DFT results

Crystal, Symmetry, System, Functional, Result, lab value
orthorhombic Ta5Nb4, "Fmmm, orthorhombic", uniaxial strain ε = -0.75% along [010], HSE06, "density of states within about 0.2 eV of the Fermi level 1.039 states/eV per atom; energy relative to the unstrained cell 0.587 meV/atom; uniaxial stress, positive in tension -1.339 GPa", -
triclinic ZnIn3AsSe4, "P1, triclinic", "ordered, space group P1, 44% unlike pairs", r²SCAN, volume 28 Å³/atom, -
orthorhombic Ti2NbSn, "Cmcm, orthorhombic", -, vdW-DF3-opt2, density of states within about 0.2 eV of the Fermi level 0.943 states/eV per atom, -
tetragonal Tl2SeCl4Br2, "I4/mmm, tetragonal", +3% biaxial strain parallel to (001), r²SCAN, volume 29 Å³/atom, -
monoclinic TaSn3Se8, "P2/m, monoclinic", -, v2-sregTM, density of states within about 0.4 eV of the Fermi level 0.212 states/eV per atom, -
hexagonal CaIrO3, "P6_322, hexagonal", -, r2SCAN+SOC, volume 14 Å³/atom, "CaIrO3 (Cmcm): volume 11.29 Å³/atom (2 K, diffraction)"
SnWMoS6, P3m1, -, rev-vdW-DF2, density of states within about 0.2 eV of the Fermi level 0.279 states/eV per atom, -
trigonal Ta2CrGe3C6, "P3m1, trigonal", -, r²SCAN, density 7.681 g/cm³; mean distance to the nearest neighbour 2.003 Å; lattice constant a 3.267 Å; lattice constant c 16.46 Å; mean distance from the Cr site to its 4 nearest neighbours 1.989 Å, -
orthorhombic LaCo4Si, "Cmmm, orthorhombic", -, PBEsol, density of states within about 0.2 eV of the Fermi level 1.589 states/eV per atom; spin polarisation near the Fermi level -70.36 %; largest spin moment on one atom 0.906 μB, -
trigonal Sc3Ni2Cu, "P-3m1, trigonal", -, LDA, density of states within about 0.4 eV of the Fermi level 0.741 states/eV per atom, -
tetragonal Cu5Zn4Pb, "P4/mmm, tetragonal", -, PBEsol, volume 14 Å³/atom, -
trigonal Pt2Al3, "P-3m1, trigonal", "uniaxial ε_[0001] = +2.4%, ε⊥ = 0", SCAN, density of states within about 0.2 eV of the Fermi level 0.165 states/eV per atom, -
orthorhombic Zr2Sc4FeAs2, "Amm2, orthorhombic", -, r²SCAN, volume 20 Å³/atom, -
tetragonal FePt4Pd3, "I4/mmm, tetragonal", -, r2SCAN-L, volume 15 Å³/atom, -
tetragonal Zr8NiRuGa2, "P422, tetragonal", -, HSE06, formation energy -0.4 eV/atom, -
wurtzite CdTe, -, -, PBEsol, volume 34 Å³/atom, CdTe (F-43m): volume 34.01 Å³/atom (diffraction)
tetragonal Co2AgCu, "I-4m2, tetragonal", -, HSEsol, computed band gap 0.0 eV, -
orthorhombic RuAgPtNiAl4, "Pmmm, orthorhombic", -, PET-OMat-S (machine-learned potential), lowest optical phonon at the zone centre (negative if imaginary) 79.83 cm⁻¹, -
CaLa2O4, Fd-3m, -, MACE-MPA-0 (machine-learned potential), volume 19 Å³/atom, -
SrNi2Ga2, P4/nmm, -, HSE06, lowest optical phonon at the zone centre (negative if imaginary) 54.98 cm⁻¹, -
tetragonal Hf2Pt2Co2ZnGa, "P-4m2, tetragonal", pressurized to 4.5 GPa, PBEsol+DMFT, largest lasting moment of a d shell in the paramagnet 0.869 μB; largest instantaneous moment of a d shell 1.546 μB; mass enhancement of the quasiparticles 2.608, -
orthorhombic MgNb2S4, "Pnnm, orthorhombic", -, PET-OMat-S (machine-learned potential), volume 18 Å³/atom, -
rhombohedral Li2MgCdN2, "R3m, rhombohedral", cell parameters taken from Li2MgZnN2, HSEsol, computed band gap 2.0 eV, -
cubic UAl2, "Fd-3m, cubic", uniaxial strain ε = +0.8% along [001], PBEsol, net magnetic moment 0.8 μB/atom, -